Simulation summary

According to r2SCAN+rVV10, the neutral point defect W_Mo in trigonal ordered Mo0.5W0.5Se2 (space group P-3m1, No. 164) (36-atom host supercell) has a calculated widest gap near the Fermi level of 1.006 eV and a calculated gap between filled and empty levels of 1.006 eV. Experiment gives Mo0.5W0.5Se2 (monolayer, P63/mmc) an optical gap of 1.57 eV (monolayer, 300 K, photoluminescence).
According to rev-vdW-DF2, trigonal ordered WSSe0.5Te0.5 (space group P3m1, No. 156) has a calculated widest gap near the Fermi level of 0.556 eV and a calculated gap between filled and empty levels of 0.556 eV.
At the r2SCAN+D3(BJ) level, the point defect P_O (site 1 of 3) in monoclinic Sc2MgGeO6 (space group P21/c, No. 14) (substituted fraction x = 1/24) shows a calculated widest gap near the Fermi level of 1.896 eV and a calculated gap between filled and empty levels of 1.422 eV.
At the r²SCAN level, the point defect F_O in anatase-type ZrO2 (5% F substitution) shows a calculated widest gap near the Fermi level of 4.518 eV and a calculated gap between filled and empty levels of 0.000 eV. In the lab, undoped ZrO2 (phase not stated) shows a band gap of 5.7 eV (approximate).
According to HSE03, orthorhombic ordered Hf0.5Zr0.5O2 (space group Pmma, No. 51) has a calculated widest gap near the Fermi level of 5.695 eV and a calculated gap between filled and empty levels of 5.695 eV.
At the HSE06@PBE level, the point defect Ge_B in orthorhombic AlBN2 (space group Pmc21, No. 26) (substituted fraction x = 1/8) shows a calculated widest gap near the Fermi level of 2.227 eV, a calculated gap between filled and empty levels of 1.297 eV, a net spin moment of the cell of 1 μB and a largest spin moment on one atom of 0.103 μB.
At the r²SCAN level, trigonal SnSi5C6 (space group P3m1, No. 156) shows a calculated widest gap near the Fermi level of 1.217 eV and a calculated gap between filled and empty levels of 1.217 eV.
At the PBEsol level, the point defect Hg_In in orthorhombic AlInMgO4 (space group Imma, No. 74) (substituted fraction x = 1/4) (remark: doubtful: the moment doesn't fit the electron count, so bands are partly filled on this k-mesh) shows a calculated widest gap near the Fermi level of 1.556 eV and a calculated gap between filled and empty levels of 0.000 eV.
At the PBE0@PBE level, the point defect Cs_Rb in vacancy-ordered double perovskite PtRb2Cl6 (substituted fraction x = 1/8) shows a calculated widest gap near the Fermi level of 4.040 eV and a calculated gap between filled and empty levels of 4.040 eV.
At the HSE06@PBE level, a neutral Se-on-S antisite (site 1 of 2) in Mo2S2SeTe (space group P3m1) (under -3% of biaxial strain in the (0001) plane, 24-atom cell) shows a calculated widest gap near the Fermi level of 1.055 eV and a calculated gap between filled and empty levels of 1.055 eV.
According to HSE06@PBE, N substituting for O (site 2 of 3) in Al2O3 (space group R3m) (1 in 21) has a calculated widest gap near the Fermi level of 2.876 eV, a calculated gap between filled and empty levels of 2.208 eV, a net spin moment of the cell of 1 μB and a largest spin moment on one atom of 0.242 μB. In the lab, undoped Al2O3 (α, R-3c) shows a band gap of 8.8 eV (300 K).
According to r²SCAN, monoclinic BiK6SbS8 (space group Cm, No. 8) has a calculated widest gap near the Fermi level of 1.569 eV and a calculated gap between filled and empty levels of 1.530 eV.
According to HSE06@PBE, tetragonal PbLi4Se2I2 (space group P4/mmm, No. 123) has a calculated widest gap near the Fermi level of 1.483 eV and a calculated gap between filled and empty levels of 1.483 eV.
At the PBEsol level, the neutral point defect V_Ti in tetragonal TiCdCu2S4 (space group I-42m, No. 121) (32-atom host supercell) shows a calculated widest gap near the Fermi level of 0.343 eV and a calculated gap between filled and empty levels of 0.000 eV.
At the r²SCAN level, Y2Sc4InN7 (space group I4mm) shows a calculated widest gap near the Fermi level of 0.556 eV and a calculated gap between filled and empty levels of 0.556 eV.
According to HSE06, the point defect Ce_Si (site 2 of 5) in monoclinic ordered Si2.5Ge0.5N4 (space group Cc, No. 9) (substituted fraction x = 1/10) has a calculated widest gap near the Fermi level of 3.623 eV and a calculated gap between filled and empty levels of 3.623 eV.